DFT results

* antiperovskite La3InN (Pm-3m): DFT-PBE density of states within about 0.4 eV of the Fermi level 0.573 states/eV per atom
* HfTiN2 (P4/mmm, no. 123), 1 + 1 superlattice: DFT-PBE density of states within about 0.4 eV of the Fermi level 0.420 states/eV per atom, Drude plasma energy (mean over directions) 7.777 eV, Drude plasma energy (in the basal plane) 7.787 eV, Drude plasma energy (along c) 7.758 eV, resistivity times mean free path, ρλ (mean over directions) 6.324 10⁻¹⁶ Ω m², resistivity times mean free path, ρλ (in the basal plane) 6.376 10⁻¹⁶ Ω m²
* Zr2NbB6 (R-3m): DFT-r2SCAN density of states within about 0.4 eV of the Fermi level 0.187 states/eV per atom
* fcc Ir: DFT-r2SCAN density of states within about 0.4 eV of the Fermi level 0.898 states/eV per atom
* NbIn3 (Fm-3m): DFT-PBEsol density of states within about 0.4 eV of the Fermi level 1.264 states/eV per atom, highest zone-centre vibration of the computed cell 120.1 cm⁻¹
* IrPd (P4/mmm): DFT-PBE density of states within about 0.4 eV of the Fermi level 1.365 states/eV per atom, energy of mixing from Pd and Ir in the Fm-3m structure 186.4 meV/atom
* L12 AlCu3: DFT-PBE density of states within about 0.4 eV of the Fermi level 0.305 states/eV per atom, energy of mixing from Cu and Al in the Fm-3m structure -181.6 meV/atom
* Cr (Im-3m): DFT-PBEsol density of states within about 0.4 eV of the Fermi level 0.741 states/eV per atom, shear modulus (Hill average) 133.2 GPa, Young's modulus (Hill average) 345.6 GPa, elastic constant C11 538.3 GPa, elastic constant C12 156.4 GPa, elastic constant C44 104.3 GPa; vs experiment: shear modulus = 115 GPa (handbook value), Young's modulus = 279 GPa (300 K, bulk), C11 = 350 GPa (single crystal, 300 K), C12 = 67.8 GPa (bcc, single crystal, 298 K), C44 = 101 GPa (cubic, single crystal, 298 K, adiabatic)
* BaSr3 (Fm-3m, no. 225): PBE+D3 density of states within about 0.4 eV of the Fermi level 1.344 states/eV per atom
* B1 ZrN: DFT-PBE density of states within about 0.4 eV of the Fermi level 0.332 states/eV per atom
* body-centered cubic Mo: vdW-DF2 density of states within about 0.4 eV of the Fermi level 0.732 states/eV per atom
* rock-salt ScSe (Fm-3m): revPBE density of states within about 0.4 eV of the Fermi level 0.585 states/eV per atom
* θ-TaN (P-6m2): DFT-r2SCAN density of states within about 0.4 eV of the Fermi level 0.040 states/eV per atom
* AlB2-type MgB2: revPBE density of states within about 0.4 eV of the Fermi level 0.233 states/eV per atom
* TiNb3H8 (Pm-3m, no. 221): DFT (LDA) density of states within about 0.4 eV of the Fermi level 0.336 states/eV per atom
* CoNi3Al4 (Im-3m, no. 229): DFT-PBE density of states within about 0.4 eV of the Fermi level 0.517 states/eV per atom, spin polarisation near the Fermi level -10.72 %
* AlB2-type HfB2 (P6/mmm, no. 191): DFT (LDA) density of states within about 0.4 eV of the Fermi level 0.088 states/eV per atom
* LaLuS2 (P4/mmm, no. 123): DFT-PBE density of states within about 0.4 eV of the Fermi level 0.464 states/eV per atom, energy of mixing from LaS and LuS in the Fm-3m structure 107.7 meV/atom
* AlB2-type LuB2: WC density of states within about 0.4 eV of the Fermi level 0.274 states/eV per atom
* HfZrN2 (P4/mmm, no. 123): LAK density of states within about 0.4 eV of the Fermi level 0.297 states/eV per atom
* hexagonal WC (P-6m2, no. 187): DFT-PBE density of states within about 0.4 eV of the Fermi level 0.148 states/eV per atom, Drude plasma energy (mean over directions) 3.279 eV, Drude plasma energy (in the basal plane) 3.295 eV, Drude plasma energy (along c) 3.247 eV, resistivity times mean free path, ρλ (mean over directions) 25.30 10⁻¹⁶ Ω m², resistivity times mean free path, ρλ (in the basal plane) 24.14 10⁻¹⁶ Ω m²
* L10 PdPt: DFT-r2SCAN density of states within about 0.4 eV of the Fermi level 1.434 states/eV per atom
* Ag3Pt (Pm-3m, no. 221): DFT-PBEsol density of states within about 0.4 eV of the Fermi level 0.327 states/eV per atom, shear modulus (Hill average) 40.63 GPa, Young's modulus (Hill average) 112.0 GPa, highest zone-centre vibration of the computed cell 187.9 cm⁻¹, energy of mixing from Pt and Ag in the Fm-3m structure 13.96 meV/atom, Poisson's ratio (Hill average) 0.378
* bcc Na: DFT-PBE density of states within about 0.4 eV of the Fermi level 0.466 states/eV per atom, shear modulus (Hill average) 2.75 GPa, Young's modulus (Hill average) 7.38 GPa, elastic constant C11 8.89 GPa, elastic constant C12 7.38 GPa, elastic constant C44 6.01 GPa; vs experiment: shear modulus = 2.53 GPa (bcc, 298 K), Young's modulus = 6.8 GPa (bcc, 298 K), C11 = 7.59 GPa (single crystal, 298 K), C12 = 6.3 GPa, C44 = 4.2 GPa (bcc)
* B2 RhAl (Pm-3m, no. 221): RPBE (remark: doubtful) density of states within about 0.4 eV of the Fermi level 0.311 states/eV per atom
* AlB2-type ZrB2 (P6/mmm): DFT-PBE density of states within about 0.4 eV of the Fermi level 0.096 states/eV per atom
* antiperovskite Sc3InC: DFT-PBEsol (remark: doubtful: the average over energy may be far from the value at the Fermi level itself, and can even change the other way) density of states within about 0.4 eV of the Fermi level 0.334 states/eV per atom
* Li (Fm-3m): DFT-PBE density of states within about 0.4 eV of the Fermi level 0.509 states/eV per atom
* Mg3LuSc2 (P-3m1, no. 164): rev-vdW-DF2 (remark: doubtful: the cell isn't fully relaxed) density of states within about 0.4 eV of the Fermi level 1.045 states/eV per atom, energy of mixing from MgLu and MgSc in the Pm-3m structure 4.435 meV/atom
* LiAg (P4/mmm, no. 123), 1 + 1 superlattice: DFT-PBE density of states within about 0.4 eV of the Fermi level 0.288 states/eV per atom
* SnW3O8 (Immm): RPBE density of states within about 0.4 eV of the Fermi level 0.426 states/eV per atom
* Y2SbP (P4/mmm): DFT (LDA) density of states within about 0.4 eV of the Fermi level 0.139 states/eV per atom, energy of mixing from YSb and YP in the Fm-3m structure 111.6 meV/atom